DFT results

We ran PET-OMat-S (machine-learned potential) on MnCoNi2 [Pmmm] and found that its B0 is 157 GPa.
We ran DFT-PBE on ordered InP0.8As0.2 [R3m] and found that its B0 is 57 GPa.
We ran PET-MAD-S 1.6+D3(BJ) (machine-learned potential) on ordered HgTe0.75Se0.25 [P-43m] and found that its B0 is 42 GPa.
When TaMoN2 [P-3m1] is calculated with PET-OMat-S (machine-learned potential), the B0 is 341 GPa.
When MgFeB4 [P6/mmm] is calculated with SevenNet-l3i5 (machine-learned potential), the B0 is 237 GPa.
We ran MACE-MPA-0 (machine-learned potential) on InAlGa2As3Sb [Cm] and found that its B0 is 56 GPa.
We ran MACE-MPA-0 (machine-learned potential) on PdPt3Al3Ge [P1] and found that its B0 is 156 GPa.
We ran DFT-PBEsol on rock salt NaH and found that its B0 is 25 GPa. In the lab, NaH (Fm-3m) shows a bulk modulus of 19.4 GPa (powder, high-pressure X-ray diffraction).
When Li4BaN2 [I41/amd] is calculated with PET-OMat-S (machine-learned potential), the B0 is 52 GPa.
When Ga3Al2As4Sb [R3m] is calculated with DFT-PBEsol, the B0 is 65 GPa.
We ran PET-MAD-S 1.6 (machine-learned potential) on Ba2SrSc2S6 [I4mm] and found that its B0 is 52 GPa.
We ran DFT-PBE on W2GeSi3 [P4mm] and found that its B0 is 206 GPa.